First-principles data

rutile MgF2
functional: BLYP
elastic stiffness c33: 185 GPa
elastic stiffness c44: 50.2 GPa
elastic stiffness c66: 83.8 GPa
measured: C33 204.9 GPa (single crystal, 300 K), C44 56.7 GPa (sellaite, single crystal), C66 95.7 GPa (sellaite, single crystal)

Mo3Sb7 (Im-3m)
functional: AM05
mean atomic volume: 21.6 A^3/atom

rock-salt RbF (Fm-3m)
functional: PBE
theoretical band gap: 5.51 eV
measured: band gap 10.3 eV (rock salt, mostly low-temperature values)

BaFeSi4O10 (P4/ncc)
functional: revPBE+D3
remark: D3 may have made this false
mean atomic volume: 14.5 A^3/atom
measured: volume 14.19 Å³/atom (diffraction)

WOCl4 (I4)
functional: revPBE+D3
remark: D3 may have made this false
mean atomic volume: 23.2 A^3/atom
measured: volume 23.94 Å³/atom (diffraction)

h-YMnO3 (P6_3cm)
functional: BLYP
remark: in its own antiferromagnetic order
magnetization M: 0.00 Bohr magnetons per atom
measured: YMnO3 (hexagonal, P63cm): saturation moment per atom 0.04 μB (in a saturating field, average per Mn over oxygen-deficient strained film on Al2O3 with coexisting ferromagnetic and antiferromagnetic regions, SQUID magnetometry)

full-Heusler Ni2ZrSn
functional: BEEF-vdW
a-axis length: 6.338 Å
measured: a = 6.27 Å (MnCu2Al type (Heusler), X-ray powder diffraction)

CsCl-type YIr
functional: LAK
mean atomic volume: 21.0 A^3/atom
measured: volume 19.65 Å³/atom (diffraction)

CoP2 (P21/c)
functional: r2SCAN+D4
ΔHf: -0.56 eV atom⁻¹

Sr2(VO)3(SeO3)5 (Pnma)
functional: r2SCAN
a-axis length: 16.821 Å
lattice constant b: 10.674 Å
unit-cell parameter c: 9.070 Å
measured: a = 16.921, b = 10.644, c = 9.059 Å (293 K, diffraction, on the paper's own axes)

HfRh (Pm-3m)
functional: RPBE
Rh spin moment: 0.00 Bohr magnetons

γ-CuBr (F-43m)
functional: LDA
ΔHf: -0.21 eV atom⁻¹
measured: formation enthalpy -25.1 kcal/mol (sphalerite, 298 K)

zinc-blende HgSe (F-43m)
functional: PBEsol
remark: without LO-TO splitting
highest-frequency Γ mode without LO–TO splitting: 124 1/cm
measured: highest zone-centre phonon 133 cm⁻¹ (90 K, Raman scattering)

Na7Co2O6 (C2/c)
functional: PBE+D3
a-axis length: 14.584 Å
lattice constant b: 5.700 Å
unit-cell parameter c: 10.488 Å
β: 105.78 deg

EuIrGe3 (I4mm)
functional: PBE+D3
a-axis length: 4.397 Å
unit-cell parameter c: 10.040 Å
measured: a = 4.43, c = 10.041 Å (tetragonal BaNiSn3-type, powder XRD)

MnGa4 (Im-3m)
functional: r2SCAN+D3
ΔHf: -0.15 eV atom⁻¹

calcite-type VBO3 (R-3c)
functional: HSE06+D3
ΔHf: -2.66 eV atom⁻¹

UO2 (Fm-3m), on the r2SCAN+U structure
functional: HISS
theoretical band gap: 3.92 eV
measured: band gap 1.87 eV (approximate value)

dolomite CaMg(CO3)2
functional: optB86b-vdW
theoretical Eg^dir: 5.49 eV

marshite (CuI)
functional: PBE0
elastic stiffness c33: 48.6 GPa
elastic stiffness c44: 20.9 GPa
elastic stiffness c66: 20.9 GPa
measured: C44 18.2 GPa (sphalerite)

delta3-MoN
functional: PBE+U
remark: in its own antiferromagnetic order
magnetization M: 0.00 Bohr magnetons per atom

Ca2Fe2O5 (Pnma)
functional: PBE0
ΔHf: -2.38 eV atom⁻¹
measured: formation enthalpy -511.3 kcal/mol (298 K)

CeS (Fm-3m)
functional: PET-OMat (a learned potential that was trained on PBE), at its own relaxed structure and not DFT's
mean atomic volume: 23.1 A^3/atom
measured: volume 24.11 Å³/atom (diffraction)

LiN3 (C2/m)
functional: vdW-DF3-opt2
B0: 40 GPa
measured: bulk modulus 19.1 GPa (equation of state)

KPb2Cl5 (P21/c)
functional: vdW-DF2
mean atomic volume: 29.8 A^3/atom
measured: volume 27.44 Å³/atom (diffraction)

wolframite InTaO4 (P2/c), on the r2SCAN structure
functional: PBEsol with ACBN0's U's
theoretical band gap: 5.56 eV

fluorite-type HgF2
functional: PBEsol
a-axis length: 5.539 Å
measured: a = 5.54 Å (fluorite type)

tetragonal zircon BiVO4
functional: BEEF-vdW
a-axis length: 7.426 Å
unit-cell parameter c: 6.517 Å
measured: a = 7.303 Å (dreyerite, zircon type, single crystal, X-ray diffraction)

SmAlO3 (Pnma)
functional: r2SCAN+D3
remark: 4f levels left out
theoretical band gap: 5.11 eV

YCd4O(BO3)3 (Cm)
functional: PBE+D3
ΔHf: -2.05 eV atom⁻¹

alpha-Sm (R-3m)
functional: LAK
remark: 4f moments left out
Sm spin moment: 0.31 Bohr magnetons
measured: ordered moment 0.1 μB (rhombohedral, for Sm)

Rh2Si (Pnma)
functional: B3LYP
a-axis length: 5.640 Å
lattice constant b: 3.973 Å
unit-cell parameter c: 7.304 Å
measured: a = 5.41, b = 3.93, c = 7.38 Å (X-ray diffraction, on the paper's own axes)